Calculated properties

| crystal | symmetry | case | method | remark | result | experiment |
|---|---|---|---|---|---|---|
| HfZrN₂O | I4mm | at 6 GPa | hybrid DFT (HSE06) | - | calculated Eg 2.90 eV | - |
| TiRhAs | F-43m | ε_[111] = +1%, uniaxial | DFT (r2SCAN) | - | mean atomic volume 16.8 A^3/atom | unstrained TiRhAs (Pnma): volume 14.88 Å³/atom (diffraction) |
| ordered Sn₀.₅Ge₀.₅O₂ | I-4m2 | biaxial ε∥ = -2.4%, (001) plane | GW (G0W0@r2SCAN) | - | calculated direct gap Eg,dir 4.285 eV | - |
| TaCu | Cmcm | at the lattice parameters of TaIr | DFT-PBEsol | - | electronic density of states near the Fermi level (within about 0.2 eV) 1.131 states/eV per atom; Fermi-surface average of vF 2.402 10⁵ m/s; intraband plasma frequency ωp (isotropic average) 3.501 eV; ⟨ρλ⟩ (orientational average) 12.30 10⁻¹⁶ Ω m² | - |
| LaHfAu₂Ga₂ | P-6m2 | - | LDA+SOC | doubtful: it includes the strain energy of another functional's geometry | E_f -0.71 eV atom⁻¹ | - |
| Ca₃SnSe₄ | P4/mmm | biaxial ε∥ = -2.4%, (001) plane | rVV10 | - | mean atomic volume 25.7 A^3/atom | - |
| LaScIn₂O₆ | R-3 | ε_[11-20] = +1.6%, uniaxial | DFT (r2SCAN) | - | lowest zone-center optical phonon frequency (negative if imaginary) 103.6 cm⁻¹; average high-frequency dielectric constant 3.892; isotropically averaged refractive index n(λ → ∞) 1.973 | - |
| Cu₃Pt | I4/mmm | - | DFT-PBEsol | - | electronic density of states near the Fermi level (within about 0.2 eV) 0.340 states/eV per atom; Fermi-surface average of vF 7.187 10⁵ m/s; intraband plasma frequency ωp (isotropic average) 6.420 eV; ωp (basal plane) 6.229 eV; intraband plasma frequency ωp (E ∥ c) 6.788 eV; ⟨ρλ⟩ (orientational average) 9.383 10⁻¹⁶ Ω m² | - |